{"compound": "orthorhombic AlCuRu", "space_group": "No. 69", "system": "neutral ruthenium-on-copper antisite defect, 24-atom cell, chemical potentials of the pure elements", "method": "GGA-PBEsol", "defect formation energy [eV]": 0.6}
{"compound": "trigonal NbTaVC₃", "space_group": "No. 156", "system": "neutral vanadium vacancy, 24-atom simulation cell", "method": "GGA-PBE", "density of states within about 0.4 eV of the Fermi energy [states/eV per atom]": 0.323}
{"compound": "Sb₄Se₃Te₃", "system": "bismuth replacing selenium (site 3 of 3) in a sheet, 1/6 substitution", "method": "GGA-PBE", "remark": "doubtful", "workfunction [eV]": 5.1}
{"compound": "(112̄0)-oriented rhombohedral Ca₂SeTe surface", "space_group": "No. 166", "system": "thickness t = 8.7 Å", "method": "HSE", "computed bandgap energy [eV]": 2.7}
{"compound": "monoclinic TiSrO₃", "space_group": "No. 8", "system": "vanadium replacing titanium, doped with 16.7% vanadium and biaxially strained by +0.75% in the (112̄0) plane", "method": "SCAN", "total spin moment ms of the cell [μ_B]": 1, "largest local magnetic moment (spin contribution) [μ_B]": 0.911}
{"compound": "orthorhombic TiZrO₄", "space_group": "No. 26", "experiment": "TiZrO4 (alloy, Pbcn): band gap = 3.65 eV (diffuse reflectance at room temperature)", "method": "r²SCAN", "computed bandgap energy [eV]": 3.2}
{"compound": "monoclinic PtPdAs₄", "space_group": "No. 14", "method": "r²SCAN", "atomic volume [Å³ per atom]": 18}
{"compound": "orthorhombic MoWSSe₃", "space_group": "No. 31", "method": "PBE+D3(BJ)", "atomic volume [Å³ per atom]": 19}
{"compound": "(010)-oriented triclinic Al₄Mg surface", "space_group": "No. 2", "system": "thickness t = 18.8 Å", "method": "PBE+D2", "density of states within about 0.2 eV of the Fermi energy [states/eV per atom]": 0.404}
{"compound": "VCl3", "system": "sheet", "method": "r²SCAN", "largest local magnetic moment (spin contribution) [μ_B]": 1.873}
{"compound": "NaLi5P2", "space_group": "P3m1", "method": "GGA-PBEsol", "computed bandgap energy [eV]": 0.8}
{"compound": "trigonal Al₆PN₂As₃", "space_group": "No. 157", "system": "neutral aluminum-on-arsenic antisite defect, 36-atom cell, chemical potentials of the pure elements", "method": "r²SCAN", "defect formation energy [eV]": 3.3}